First-principles data

Formula; Symmetry; System; Theory; Remark; Result; observed
10H-silicon carbide; No. 156; uniaxial [1-100] strain of +1%; PBE0@PBE; -; computed lowest direct band-gap energy E_dir 4.771 eV; unstrained SiC (3C, F-43m): smallest direct gap 6.0 eV (298 K)
tetragonal PbSrSn2O6; No. 123; -; DFT (PBEsol); doubtful; harmonic mean of the directional hole effective masses 1.260 m0; -
orthorhombic TaNbAsP; No. 44; +2.4% isotropic strain within the (001) plane; DFT (PBE); -; "largest Ta–ligand distance in the first coordination shell 2.650 Å; out-of-plane strain normal to (001) -2.129 %"; -
rhombohedral ZnOsAs2; No. 160; -; MACE-MPA-0 (machine-learned potential); -; "C11 64.39 GPa; C12 49.99 GPa; C13 13.57 GPa; C33 67.26 GPa; C44 -0.68 GPa"; -
monoclinic Sn3Ge4Si3; No. 8; +1.6% isotropic strain within the (100) plane; DFT (PBE); -; "strain energy E_s 4.817 meV atom⁻¹; average of the two in-plane principal stresses (tension taken as positive) 1.871 GPa"; -
L12 PtFe3; -; -; DFT (PBEsol); -; formation energy -0.03 eV atom⁻¹; -
monoclinic ZrTi5N4O6; No. 8; +1% isotropic strain within the (001) plane; MACE-MPA-0+D3(BJ) (machine-learned potential); -; "strain energy E_s 2.464 meV atom⁻¹; average of the two in-plane principal stresses (tension taken as positive) 3.237 GPa"; -
B2 ruthenium aluminide; No. 221; -; DFT (r2SCAN); -; "crystallographic density D_x 8.016 g/cm³; mean nearest-neighbor separation 2.583 Å; lattice parameter a 2.982 Å; average distance from the Al site to its 8 nearest neighbors 2.583 Å"; density 7.95 g/cm³ (B2), a = 2.992 Å (diffraction)